Computed values

LDA run on GeSi3 (space group Imm2), +1.5% biaxial strain in the (010) plane finished: calculated smallest direct gap = 0.448 eV
HSE06@PBE run on baddeleyite (ZrO2), biaxially strained by +2.25% in the (001) plane finished: calculated smallest direct gap = 5.521 eV [experiment: unstrained ZrO2 (monoclinic, P21/c): smallest direct gap 5.3 eV (electron energy loss spectroscopy)]
HSE06 run on Se (space group P3121) finished: calculated smallest direct gap = 1.133 eV [experiment: smallest direct gap 1.95 eV (at an unstated temperature)]
HSE06 run on TiSiC2 (space group P3m1), -3% uniaxial strain along [0001], other dimensions held finished: calculated smallest direct gap = 2.273 eV
LDA run on ordered Al0.5Ga0.5N (space group Pmc21, #26) finished: calculated smallest direct gap = 3.199 eV
PBE0@PBE run on As1 F5 (space group I4/m, #87), biaxially strained by -1.6% in the (001) plane finished: calculated smallest direct gap = 6.951 eV
PBE run on ordered Cd0.5Zn0.5S (space group P3m1, #156), uniaxially strained by +2% along [0001], zero transverse strain finished: calculated smallest direct gap = 1.336 eV
GFN1-xTB (tight binding) run on B6 N5 P1 (space group P-6m2, #187), at 2 GPa (remark: doubtful: it relaxed to a cell whose proportions differ from the given one's by over 8%) finished: calculated smallest direct gap = 0.470 eV